Simulation summary

Task: estimate the HSEsol result for WMo3Te8 (space group P-6m2).
Answer: calculated electronic band gap 1.11 eV

Q: What does LAK give for Hf2SiNb2N5 (space group Immm) (remark: doubtful: it includes the strain energy of another functional's geometry)?
A: The formation energy is -0.99 eV per atom.

In experiments on LiGaO2 (Pna21), the volume is 10.75 Å³/atom (diffraction).
Q: What does PET-MAD-S 1.6 (machine-learned potential) give for LiGaO2 (space group P63/mmc)?
A: The volume per atom is 10.7 Å3/atom.

Q: What does MACE-MPA-0 (machine-learned potential) give for ZrSi3C2Ge2 (space group P3m1) (remark: doubtful: it includes the strain energy of another functional's geometry)?
A: The formation energy is 0.07 eV per atom.

Q: What does PBEsol give for WMo6 (space group Fmmm) (-2% biaxial strain in the (010) plane)?
A: The maximum first-shell W–neighbour separation r_max is 2.729 angstrom and the strain perpendicular to the (010) plane is 1.788 %.

Task: estimate the MEAM (force field) result for Co2Al5 (space group P63/mmc) (+1.6% biaxial strain in the (0001) plane).
Answer: E_strain 3.299 meV per atom and mean in-plane stress σ∥ (positive = tensile) 2.350 GPa

Task: estimate the SevenNet-l3i5 (machine-learned potential) result for KMoS2 (space group P-1) (remark: doubtful).
Answer: formation energy -0.88 eV per atom

Q: What does MACE-MPA-0+D3(BJ) (machine-learned potential) give for ScIn3N4 (space group Pm-3m) (-1.5% biaxial strain in the (001) plane) (remark: without LO-TO splitting)?
A: The ω_max(Γ) is 485 cm⁻¹.